| Formula | Space group | Case | Theory | Remark | Result | lab value |
|---|---|---|---|---|---|---|
| Sr2Mn2SiGe | Pmm2 | - | PBEsol | - | density of states N(E) averaged over approximately EF ± 0.2 eV 0.776 states/eV per atom; degree of spin polarisation around EF -8.95 %; maximum local spin moment 3.550 μ_B | - |
| MoSTe | - | freestanding sheet | PBE | - | average in-plane Young's modulus of the sheet 100.3 N/m | - |
| trigonal ordered AlSe0.75S0.25 | P3m1, No. 156 | - | PET-MAD-S 1.6+D3(BJ) (machine-learned potential) | - | min. optical phonon freq. at Γ (imag. as negative) 22.09 cm⁻¹ | - |
| tetragonal Pb2HfZrO6 | P4/mmm, No. 123 | - | WC | - | V/N 14.2 Å³/atom | - |
| trigonal NbWSSe3 | P3m1, No. 156 | biaxial ε∥ = +1%, (0001) plane | r2SCAN+rVV10 | - | calculated band gap 0.00 eV | - |
| tetragonal lithium nickel oxide | P4/mmm, No. 123 | - | PBEsol | - | density of states N(E) averaged over approximately EF ± 0.4 eV 0.713 states/eV per atom; degree of spin polarisation around EF -7.86 %; maximum local spin moment 0.117 μ_B | - |
| wolframite-type ScTaO4 | P2/c | - | HSE06 | - | calculated minimum vertical band gap 5.755 eV | - |
| zinc-blende CdS | F-43m | -0.75% biaxial strain in the (111) plane | PBE | without LO-TO splitting | top zone-centre optical mode 220 cm⁻¹ | CdS (F-43m): highest zone-centre phonon 246 cm⁻¹ (film, 4.1 nm, 100 K, in situ resonant Raman) |
| Ag2NiAl | P3m1 | at 2.5 GPa | BLYP | - | density of states N(E) averaged over approximately EF ± 0.2 eV 0.486 states/eV per atom | - |
| monoclinic Ag2In | Cm, No. 8 | biaxial ε∥ = +1.2%, (001) plane | LDA | - | density of states N(E) averaged over approximately EF ± 0.2 eV 0.224 states/eV per atom; E_strain 2.402 meV/atom; mean biaxial stress (tension positive) 1.691 GPa | - |
| double perovskite La2CrFeO6 | R-3, No. 148 | under uniaxial strain of -3% in the [0001] direction | PBE | not the ground state | average strain perpendicular to the loading direction 0.805 % | - |
| tetragonal PbGeO2 | P4/nmm, No. 129 | - | LDA | doubtful: it includes the strain energy of another functional's geometry | E_form -1.30 eV per atom | - |
| Nb5Ge3 | I4/mcm | - | MACE-MPA-0 (machine-learned potential) | - | V/N 16.8 Å³/atom | - |
| tetragonal KTaO2S | P4/mmm, No. 123 | pressurized to 20 GPa | PBE | - | cell parameter a 3.911 Å; c 4.706 Å; crystal density 6.553 g/cm3; mean nearest-neighbour distance 2.197 Å; smallest first-neighbour distance of tantalum 1.956 Å; d_max from Ta to its first coordination shell 1.956 Å | - |
| tetragonal ordered Hf0.25Zr0.75O2 | P-4m2, No. 115 | under uniaxial strain of -3% in the [110] direction | HSE06@PBE | - | calculated band gap 6.11 eV | - |
| boron nitride | - | freestanding sheet | PET-MAD-S 1.6+D3(BJ) (machine-learned potential) | - | average in-plane Young's modulus of the sheet 247.3 N/m | - |
| rhombohedral MgSnSSe | R3m, No. 160 | - | PBEsol | - | E_form -0.85 eV per atom | - |
| monoclinic ordered PdGe0.5Si0.5 | P21/m, No. 11 | - | PBEsol | - | V/N 15.2 Å³/atom | - |
| trigonal GeSi2 | P3m1, No. 156 | - | GFN1-xTB (tight binding) | - | calculated minimum vertical band gap 1.095 eV | - |
| monoclinic WTa2Ge2Si4 | C2, No. 5 | - | MACE-MPA-0 (machine-learned potential) | - | Hill shear modulus 145.5 GPa; VRH-averaged elastic modulus E 362.3 GPa; Poisson's ratio from the Hill-averaged bulk and shear moduli 0.245; polycrystalline longitudinal sound velocity 6.503 km s⁻¹; polycrystalline transverse sound velocity 3.781 km s⁻¹; elastic Debye temperature θD 511.5 K | - |
| cubic Pd3Ge | Fm-3m, No. 225 | pressurized to 15 GPa | SCAN | - | calculated band gap 0.00 eV | - |
| tetragonal Ga4Al2P3Sb3 | P-4m2, No. 115 | - | PBE | - | calculated band gap 0.24 eV | - |
| trigonal ScBN2 | P3m1, No. 156 | pressurized to 5 GPa | PBE0 | - | calculated minimum vertical band gap 4.009 eV | - |
| orthorhombic AsTaO4 | Cmmm, No. 65 | - | MACE-MPA-0+D3(BJ) (machine-learned potential) | - | V/N 12.3 Å³/atom | - |
| cubic antimony | Pm-3m, No. 221 | pressurized to 0.5 GPa | r2SCAN | - | V/N 29.2 Å³/atom | Sb (Pm-3m) at ambient pressure: volume 31.55 Å³/atom (diffraction) |
| A15 V3Sn | - | - | SevenNet-0 (machine-learned potential) | - | V/N 15.3 Å³/atom | volume 15.39 Å³/atom (diffraction) |
| C15 HfZn2 | Fd-3m, No. 227 | - | MACE-MPA-0 (machine-learned potential) | - | E_form -0.22 eV per atom | - |
| Ga5AlN6 | R3 | -1.6% biaxial strain in the (0001) plane | r2SCAN | - | hole effective mass (harmonic mean over directions) 0.547 m_0; E_strain 8.703 meV/atom; mean biaxial stress (tension positive) -7.711 GPa | - |
| tetragonal ordered Mg0.5Zn0.5O | P4/mmm, No. 123 | - | LDA | - | energy difference ΔE with respect to the C2/m ordered configuration -0.794 meV/atom | - |
| monoclinic ordered InP0.75As0.25 | Cm, No. 8 | - | r2SCAN+D3(BJ) | - | V/N 26.1 Å³/atom | - |
| monoclinic Fe3CoB4 | Pm, No. 6 | - | LDA | doubtful: it includes the strain energy of another functional's geometry | E_form -0.44 eV per atom | - |
| tetragonal AgZn2InS4 | I-42m, No. 121 | - | SevenNet-0 (machine-learned potential) | - | V/N 22.6 Å³/atom | - |